Calculated properties

CuPd<sub>2</sub>Ca<sub>4</sub> (Cm) by DFT (r2SCAN) -> Pd 4d PDOS per atom integrated over occupied states 9.7, occupied Pd 4d band centre relative to E<sub>F</sub> -2.93 eV, Cu 3d PDOS per atom integrated over occupied states 9.9, occupied Cu 3d band centre relative to E<sub>F</sub> -2.86 eV
AmK<sub>2</sub>F<sub>6</sub> (Immm) by DFT (r2SCAN) -> average Bader volume of K 18.7 Å³, average Bader volume of Am 15.1 Å³, average Bader volume of F 15.4 Å³
U<sub>3</sub>Cu<sub>2</sub>S<sub>7</sub> (P6<sub>3</sub>) by DFT (r2SCAN) -> band center ε_3p − E<sub>VBM</sub> of occupied S states -3.34 eV
SnCu<sub>2</sub>Y<sub>2</sub> (P4/mbm) by DFT (r2SCAN) -> Sn 5p PDOS per atom integrated over occupied states 3.1, occupied Sn 5p band centre relative to E<sub>F</sub> -2.60 eV
Y2SbS (R-3m) by r2SCAN+rVV10 -> average Bader volume of Y 16.1 Å³, average Bader volume of Sb 39.0 Å³, average Bader volume of S 29.0 Å³
ZnMgSeS (P3m1) by DFT (r2SCAN) -> E(VB) − E(VB−1) 0.00 eV
Sn<sub>3</sub>PdNi<sub>2</sub>Sc<sub>3</sub> (P-62m) by DFT (r2SCAN) -> imaginary part of the dielectric constant due to interband transitions at 3 eV 15, imaginary part of the dielectric constant due to interband transitions at 5 eV 9.5
Pt<sub>2</sub>Pd<sub>3</sub>Sr (P6/mmm) by DFT (r2SCAN) -> nearest-neighbour bond length d(Pd–Pt) 2.68 Å, nearest-neighbour bond length d(Sr–Pt) 3.15 Å
Ga<sub>2</sub>Zn<sub>4</sub>La (Cmmm) by DFT (r2SCAN) -> maximum ρλ over the transport axes 15.2 ×10⁻¹⁶ Ω m²
Fr2PbN2O6Cl2 (I4_1/amd) by DFT (r2SCAN) -> E<sub>hull</sub> 0.0 meV/atom, mass density 5.10 g cm⁻³, heat of formation with spin-orbit effects included -1.116 eV atom⁻¹
InPd<sub>6</sub>Ba<sub>2</sub>As (R-3m) by DFT (r2SCAN) -> average Bader volume of Ba 28.2 Å³, average Bader volume of Pd 22.7 Å³, average Bader volume of In 20.8 Å³, average Bader volume of As 18.6 Å³
Sn<sub>5</sub>GeCl<sub>12</sub> (C2/m), 119Sn Mössbauer spectrum by r2SCAN+rVV10 -> mean IS (vs. CaSnO<sub>3</sub> or SnO<sub>2</sub>) 4.41 mm/s
Al<sub>4</sub>Au<sub>2</sub>Sc<sub>3</sub> (C2/m) by DFT (r2SCAN) -> Sc 3d PDOS per atom integrated over occupied states 1.9, occupied Sc 3d band centre relative to E<sub>F</sub> -1.98 eV, Au 5d PDOS per atom integrated over occupied states 9.5, occupied Au 5d band centre relative to E<sub>F</sub> -5.49 eV, Al 3p PDOS per atom integrated over occupied states 2.5, occupied Al 3p band centre relative to E<sub>F</sub> -3.04 eV
SnF<sub>2</sub> (P4<sub>2</sub>/mnm) by DFT (r2SCAN) -> heat of formation -2.21 eV atom⁻¹; vs lab value: SnF2 (C2/c): formation enthalpy = -672.1 kJ/mol (at 298 K, by solution calorimetry)
Mg2P2Se6 (C2/m) by r2SCAN + SOC -> spin splitting ΔE<sub>VB</sub> 0.00 meV, valence-band spin-splitting coefficient α 0.00 eV Å, spin-splitting energy ΔE (CB) 0.00 meV, k-linear conduction-band spin-splitting coefficient 0.00 eV Å
PaNa<sub>5</sub>S<sub>5</sub> (C2/m) by r2SCAN shifted to the HSE06 gap -> direct absorption onset at α = 1 μm⁻¹ 3.18 eV, theoretical energy difference ΔE (absorption onset minus band gap) 0.05 eV, direct absorption onset at α = 10 μm⁻¹ 3.25 eV, direct optical absorption coefficient α at λ = 589 nm 0.00 per μm, ideal solar cell efficiency for a 0.5 μm thick absorber with direct absorption only 2.9 %
TiPr<sub>3</sub>Sb<sub>5</sub> (P6<sub>3</sub>/mcm) by r2SCAN+rVV10 (remark: 4f levels left out) -> theoretical fundamental gap including spin–orbit effects 0.00 eV
HfLiNaCl<sub>6</sub> (P-31c) by r2SCAN + SOC -> r2SCAN E<sub>g</sub> w/ SOC 4.54 eV
GaFe<sub>7</sub>N<sub>2</sub> (Fm-3m) by DFT (r2SCAN) -> reflectivity for light of wavelength 450 nm 45 %, reflectivity for light of wavelength 550 nm 49 %, reflectivity for light of wavelength 633 nm 47 %, reflectivity for light of wavelength 650 nm 49 %
Al<sub>4</sub>Cr (I4/m) by DFT (r2SCAN) -> spectral width of the indefinite-permittivity range 0.00 eV, mean imaginary part of the interband dielectric function from 800 to 2500 nm 59
Cd<sub>2</sub>Ge<sub>2</sub>AsP<sub>3</sub> (C2) by DFT (r2SCAN) -> second-order elastic constant C<sub>11</sub> 117 GPa, second-order elastic constant C<sub>12</sub> 54.4 GPa, second-order elastic constant C<sub>13</sub> 37.2 GPa, second-order elastic constant C<sub>22</sub> 106 GPa, second-order elastic constant C<sub>23</sub> 52.7 GPa, second-order elastic constant C<sub>33</sub> 123 GPa
Hg3SnTe2F6 (P-3m1) by r2SCAN+rVV10 -> E(VB) − E(VB−1) 0.00 eV
Cm2(CN2)NCl (Cmmm) by DFT (r2SCAN) -> hole effective mass along the c axis 0.77 m₀, hole mass along the b-axis 6.0 m₀, a-axis hole effective mass 12 m₀
YTi2Ga2 (I4/mmm) by DFT (r2SCAN) -> reflectivity for light of wavelength 450 nm 45 %, reflectivity for light of wavelength 550 nm 46 %, reflectivity for light of wavelength 633 nm 46 %, reflectivity for light of wavelength 650 nm 47 %